First-principles data

Compound & Space group & Case & Theory & Result & lab value \\
\hline
Sr2BiSbO6 & R-3 & at 4 GPa & N12-SX & calculated smallest direct gap 4.369 eV & - \\
Ca3Ga3Si2SbO14 & P321 & - & M06-2X & calculated smallest direct gap 8.855 eV & - \\
VCu3O4 & I-42m & - & r2SCANh & calculated smallest direct gap 1.482 eV & optical gap = 1.17 eV (roughly, at an unstated temperature, by diffuse reflectance, on a powder) \\
BiOF & R-3m & - & DFT-PBEsol & calculated smallest direct gap 3.072 eV & BiOF (P4/nmm): band gap = 3.64 eV (optical gap) \\
Pb4Mg3S3Se4 & R3m & - & mBEEF & calculated smallest direct gap 1.336 eV & - \\
SnF4 & C2/c & - & DFT (LDA) & calculated smallest direct gap 2.390 eV & - \\
C10H10F2CdN6O2 & P-1 & - & rVV10 & calculated smallest direct gap 2.688 eV & - \\
GaAsO3 & R3m & - & DFT-HSE06 & calculated smallest direct gap 5.244 eV & - \\
ScGe2BiTe5 & P3m1 & -3% biaxial strain in (0001), no Poisson relaxation & evGW0@r2SCAN & calculated smallest direct gap 0.757 eV & - \\
Li2Ba2AsBi & P-6m2 & - & mBJ & calculated smallest direct gap 1.230 eV & - \\
BiAs3Se6 & P21/m & +1.5% biaxial strain parallel to (001) & DFT-HSE06 & calculated smallest direct gap 1.227 eV & - \\
Sn2CaS3 & P-3m1 & at 1.5 GPa & DFT-r2SCAN & calculated smallest direct gap 0.619 eV & - \\
Ag2MgSiSSe3 & Cm & - & DFT-HSE06 & calculated smallest direct gap 2.012 eV & - \\
AgLaPbS2Se & Cmcm & - & DFT-HSE06 & calculated smallest direct gap 2.472 eV & - \\
CdMgSeTe & R3m & -1% biaxial strain parallel to (10-10) & DFT-HSE06 & calculated smallest direct gap 1.805 eV; energy relative to the unstrained cell 1.406 meV/atom; mean in-plane stress, positive in tension -0.671 GPa & - \\
AlIn3GaN5 & R3m & -1.5% [11-20] uniaxial strain & HISS & calculated smallest direct gap 1.812 eV & - \\